With PBE+D3(BJ), we obtain for HgBiO2 (mercury bismuth oxide) in #12 a formation energy per atom of -0.79 eV atom⁻¹.
With PET-OMat-S (machine-learned potential), we obtain for AgCrS2 in R3m (-2% biaxial strain in the (0001) plane) an E_strain of 5.236 meV/atom and a direction-averaged in-plane stress σip (positive for tension) of -2.329 GPa.
Calculations on Cd3Zn5 in Pmm2 (at 12 GPa) with PBE yield an electronic DOS in a window of about ±0.2 eV centered on the Fermi energy of 0.225 states/eV per atom.
Calculations on CoNiAl2 in Pmc21 with PBE yield a computed Eg of 0.00 eV.
With PBEsol, we obtain for Sc3InN4 (scandium indium nitride) in #65 ((001) in-plane biaxial strain of +2.4%) a lattice parameter a of 6.499 Å, a b of 9.284 Å, a unit cell dimension c of 3.164 Å, a mass per unit volume of 5.318 g/cm³, a ⟨dNN⟩ of 2.255 Å and a minimum first-shell coordination distance d_min of N of 2.230 Å.
With optB88-vdW, we obtain for CsCl-type ScAl ((001) in-plane biaxial strain of -1.5%) (remark: doubtful: differences from other cells or methods may come from unequal k-meshes, smearings or other settings; without LO-TO splitting) a highest optical phonon frequency at Γ of 269 cm⁻¹.
With r2SCAN, we obtain for Ni in #225 a mean atomic volume of 10.5 Å³ per atom. Experimentally, it has a volume of 10.94 Å³/atom (diffraction).
With GW (G₀W₀@PBEsol), we obtain for laurite (RuS2) (at p = 3 GPa) a computed Eg^dir of 0.900 eV. As measured, RuS2 (Pa-3) at ambient pressure has a smallest direct gap of 1.85 eV.
Calculations on AgI in F-43m (+1.5% biaxial strain in the (001) plane) with PBE yield a computed Eg^dir of 1.306 eV. When unstrained AgI (zincblende, F-43m) is measured, the band gap is 2.8 eV.
With LDA, we obtain for body-centered tetragonal Sn in #139 ((110) in-plane biaxial strain of -2.4%) (remark: doubtful) an E_strain of 7.130 meV/atom.
Calculations on MgSnO2 in Imma (-3.6% uniaxial strain along [010], other dimensions held) with LAK yield a computed Eg^dir of 1.699 eV.
With GW (G₀W₀@PBE), we obtain for MgTiO3 (magnesium titanium oxide) in #99 (at p = 2.5 GPa) a computed Eg^dir of 5.013 eV. Measurements on MgTiO3 (R-3) at ambient pressure find a band gap of 3.7 eV (298 K).